First-principles data

| formula | symmetry | method | a [Å] | b-axis length [Å] | c [Å] | measured |
|---|---|---|---|---|---|---|
| Ba1 Se3 Si1 | C2/m, monoclinic | r²SCAN | 11.44 | 9.455 | 5.402 | - |
| Ca1 O6 V2 | C2/m, monoclinic | GGA-PBEsol | 10.63 | 3.614 | 7.162 | a = 10.063, b = 3.674, c = 7.04 Å (powder, synchrotron X-ray diffraction, on the paper's own axes) |